r²SCAN predicts that Li2MgCdP2 (space group P-4m2) has an average volume per atom of 18.4 A^3/atom.
PET-OMat-S (machine-learned potential) predicts that AgAl2LiTe4 (space group I-4) has an average volume per atom of 31.0 A^3/atom.
r²SCAN gives Ag3Mo5 (space group Cmm2) an average volume per atom of 16.2 A^3/atom.
HSE06 gives GeMn2Si (space group P2_1) (remark: doubtful) an average volume per atom of 15.4 A^3/atom.
HSE06 predicts that MnPd6V (space group P4/mmm) (remark: doubtful) has an average volume per atom of 15.0 A^3/atom.
PBEsol predicts that GeSrTe2 (space group P4/mmm) has an average volume per atom of 31.4 A^3/atom.
r²SCAN gives AlGaIn2O4 (space group I-4) an average volume per atom of 15.3 A^3/atom.
rVV10+SOC gives Ge2SrTe3 (space group P-3m1) an average volume per atom of 31.6 A^3/atom.
Experimentally, Ti4AlN3 (P63/mmc) has a volume of 11.33 Å³/atom (diffraction). HSE06 predicts that Ti4AlN3 (space group P63/mmc) has an average volume per atom of 11.1 A^3/atom.
AM05 gives GaInN2 (space group P3m1) an average volume per atom of 13.6 A^3/atom.
Experiment gives unstrained Nb4O5 (P42/nmc) a volume of 11.83 Å³/atom (diffraction). PBEsol predicts that Nb4O5 (space group P4_2/nmc) (-1.2% biaxial strain parallel to (100)) has an average volume per atom of 11.5 A^3/atom.
SevenNet-0 (machine-learned potential) gives Bi4S7Sn (space group Cm) (-4.5% strain applied along the [100] axis) an average volume per atom of 27.0 A^3/atom.
HSE06 predicts that GeMgSe3Zn (space group P3m1) (external pressure of 1.5 GPa) has an average volume per atom of 20.2 A^3/atom.
r²SCAN gives Pd2PtZn6 (space group C2/m) an average volume per atom of 14.0 A^3/atom.
PBEsol gives Y3LuC3 (space group Cc) an average volume per atom of 16.4 A^3/atom.
r²SCAN gives C3N6ScY (space group Cm) an average volume per atom of 11.9 A^3/atom.
r²SCAN+rVV10 predicts that Ag3Ba3CaPd3Sr2 (space group C2) (-1% biaxial strain parallel to (100)) has an average volume per atom of 29.4 A^3/atom.
PBEsol gives Pb2TeSe (space group P4mm) an average volume per atom of 29.5 A^3/atom.
As measured, unstrained K2O4U (I4/mmm) has a volume of 17.62 Å³/atom (diffraction). r²SCAN gives K2O4U (space group I4/mmm) (+3% biaxial strain parallel to (100)) an average volume per atom of 18.7 A^3/atom.
BEEF-vdW gives Sr2BaBN3 (space group P4/mmm) an average volume per atom of 19.6 A^3/atom.
r²SCAN gives Al6Co3Ir3Ta4 (space group Fmm2) (Fmm2 ordering, 75% unlike pairs) an average volume per atom of 14.6 A^3/atom.
r²SCAN+D3(BJ) predicts that MoP2 (space group Cmc2_1) has an average volume per atom of 14.5 A^3/atom.
When unstrained Cu2HgSnSe4 (I-42m) is measured, the volume is 24.25 Å³/atom (diffraction). PBEsol predicts that stannite Cu2HgSnSe4 (space group I-42m) (+2.4% biaxial strain in the (001) plane) has an average volume per atom of 24.6 A^3/atom.
Experimentally, unstrained Al (Fm-3m) has a volume of 16.41 Å³/atom (diffraction). PET-MAD-S 1.6 (machine-learned potential) gives dhcp Al (space group P63/mmc) (+2.25% biaxial strain in the (0001) plane) an average volume per atom of 16.4 A^3/atom.